formula & space group & measured & method & volume [Å³ per atom] \\
\hline
Na4Cd4P2BiSb & Pm, monoclinic & - & DFT-PBEsol & 25 \\
NbPtAg3Pd intermetallic & Pm, monoclinic & - & HSEsol & 16 \\
Bi2SnO5 & Cmc21 & - & DFT-r2SCAN & 16 \\
strontium hafnium zirconium oxide (Sr2HfZrO6) & P4/m, tetragonal & - & BLYP & 15 \\
Ti2CoPd intermetallic & Cmmm, orthorhombic & - & DFT-PBEsol & 14 \\
Ti4CoAg3 & P4/mmm & - & MACE-MPA-0 (machine-learned potential) & 16 \\
niobium molybdenum cobalt silicide (NbMo3Co4Si4) & Pm, monoclinic & - & DFT-PBEsol & 12 \\
niobium nitride (Nb2N3) & Pnma, orthorhombic & - & DFT-r2SCAN & 10 \\
ZnAlPS & R3m, rhombohedral & - & DFT-PBEsol & 20 \\
Ti2Pd intermetallic & Fmmm, orthorhombic & Ti2Pd (I4/mmm): volume = 16.00 Å³/atom (diffraction) & DFT-PBEsol & 16 \\
AlGa4NP4 & P1 & - & DFT-HSE06 & 18 \\
zirconium copper germanide (ZrCuGe) & P4/nmm, tetragonal & - & DFT-PBEsol & 16 \\